First-principles data

- PdMnFe₆B₄ (space group #38): r2SCAN mean Pd–neighbor distance (15 nearest neighbors) 2.578 Å
- ordered CaMgAu₂Al₀.₅Ga₀.₅ (space group #21), (010)-plane biaxial strain: -4.5%: HSE06 lowest Γ-point phonon frequency excluding acoustic modes (imaginary reported as negative) 22.54 cm-1
- SnSeTe (space group #164), (0001) in-plane biaxial strain of +3%, no out-of-plane cell relaxation: rVV10 total energy per atom referenced to zero strain 15.50 meV per atom, average in-plane stress (σxx + σyy)/2 (tensile > 0) 2.627 GPa
- ZnCa₃ (space group #221), keeping the Ca₃Mg lattice: PET-OMat-S (machine-learned potential) (remark: without LO-TO splitting) ω_max(Γ) 191 cm-1
- ZrNi4Ag (space group F-43m), +1.2% biaxial strain in the (001) plane: EAM (force field) average volume per atom 13.4 Å³/atom
- TaNbAg3 (space group Cmcm): PET-OMAD-S (machine-learned potential) Voigt–Reuss–Hill shear modulus 31.49 GPa, Hill Young's modulus EH 88.12 GPa, Poisson's ratio (Hill) 0.399, speed of sound (longitudinal, polycrystalline) 3.991 km s⁻¹, vt (polycrystal) 1.633 km s⁻¹, Debye characteristic temperature from elastic data 214.9 K
- 1T-HfSe₂ (space group #164), under uniaxial strain of +2% in the [0001] direction: sX-LDA calculated direct gap Eg,dir 1.779 eV; vs experiment: unstrained HfSe2 (1T, P-3m1): smallest direct gap = 2.02 eV (reflectivity)
- Ru₃CuNi₂Pt₂ (space group #69), (001)-plane biaxial strain: -2%: PET-MAD-S 1.6 (machine-learned potential) lowest Γ-point phonon frequency excluding acoustic modes (imaginary reported as negative) -39.35 cm-1
- ordered K₀.₅Li₀.₅TaO₃ (space group #225): BLYP (remark: doubtful: the cell and its end members may not have kept one structure) E_mix (ref. KTaO₃ and LiTaO₃, both Pm3̄m) 4.641 meV per atom
- ordered Sc₀.₅In₀.₂₅Ga₀.₂₅N (space group #65): LDA calculated direct gap Eg,dir 0.536 eV
- Al₂AuAgO₄ (space group #187): PBEsol+D3 heat of formation -2.13 eV/atom
- KCsSe (space group #131), keeping the CsKS lattice: RS-DDH calculated electronic band gap 3.34 eV
- MoSi2-type PdZr₂, under +4.5% shear between [110] and [001]: PBEsol density of electronic states g(E) within roughly 0.2 eV on either side of the Fermi level 0.672 states/eV per atom, mean magnitude of the group velocity on the Fermi surface 4.263 10⁵ m/s, total energy per atom referenced to zero strain 8.309 meV per atom, shear stress τ 3.053 GPa
- MgZnLa4N4 (space group Cmmm): LAK calculated electronic band gap 0.00 eV
- BiSnInAu₃ (space group #146), under +1.8% shear between [112̄0] and [11̄00]: r2SCAN density of electronic states g(E) within roughly 0.2 eV on either side of the Fermi level 0.397 states/eV per atom, total energy per atom referenced to zero strain 0.167 meV per atom, shear stress τ 0.123 GPa
- Ni₂SrB₂N (space group #139): PBEsol compression modulus 163 GPa
- CuRhZn₂ (space group #99): PBEsol+DMFT largest local d moment surviving at long times in the paramagnet 0.069 Bohr magnetons, instantaneous d-shell moment (maximum over sites) 1.061 Bohr magnetons, quasiparticle mass renormalization 1.087
- RbTlS5 (space group Cm): r2SCAN average volume per atom 29.3 Å³/atom
- ordered RbLiMg₀.₅Zn₀.₅Se₂ (space group #21): G0W0+BSE 589 nm refractive index with excitonic contributions included 2.208
- ZnNa₂O₂ (space group #166), keeping the Na₂NiO₂ lattice: HSE06 (remark: doubtful: it relaxed to a cell whose proportions differ from the given one's by over 8%) calculated direct gap Eg,dir 0.483 eV
- YLaKRbO₄ (space group #10): LDA heat of formation -2.97 eV/atom
- HfNbV2C4 (space group Pmm2): PBEsol Debye characteristic temperature from elastic data 723.0 K
- InGeGaTe₃ (space group #107), (100) in-plane biaxial strain of +2%, no out-of-plane cell relaxation: r2SCAN+SOC (remark: doubtful: the average over energy may be far from the value at the Fermi level itself, and can even change the other way) density of electronic states g(E) within roughly 0.2 eV on either side of the Fermi level 0.353 states/eV per atom
- ZnIr₂V (space group #123), P = 8 GPa: PBEsol lowest Γ-point phonon frequency excluding acoustic modes (imaginary reported as negative) 96.08 cm-1
- LaAgIn5 (space group P4/mmm): HISS+SOC calculated electronic band gap 0.00 eV
- ordered In₀.₈Ga₀.₂As (space group #82): BLYP calculated electronic band gap 0.00 eV; vs experiment: In0.8Ga0.2As (alloy, zinc blende, F-43m): band gap = 0.55 eV (film, 77 K, photoluminescence)
- ordered Hf₂Te₀.₂₅Se₀.₂₅S₀.₅ (space group #44): AM05 (remark: doubtful: it includes the strain energy of another functional's geometry) E_mix (ref. Hf₄SeS and Hf₄TeS, both P6̄m2) 13.74 meV per atom
- Mo₄NbAl (space group #164): PBEsol lowest Γ-point phonon frequency excluding acoustic modes (imaginary reported as negative) 161.0 cm-1
- ordered CdSe₀.₂₅S₀.₇₅ (space group #215): Stillinger-Weber (force field) average volume per atom 25.5 Å³/atom
- ordered BiSeI₀.₅Br₀.₅ (space group #6): r2SCAN+D3(BJ) lowest Γ-point phonon frequency excluding acoustic modes (imaginary reported as negative) 38.61 cm-1
- InPt₆Ge (space group #123): HSE06 heat of formation -0.47 eV/atom
- Hg₅BeSe₄Te₂ (space group #156): PBEsol elastic stiffness coefficient c44 13.15 GPa, Poisson's ratio (Hill) 0.398, speed of sound (longitudinal, polycrystalline) 2.868 km s⁻¹, vt (polycrystal) 1.181 km s⁻¹, Debye characteristic temperature from elastic data 130.0 K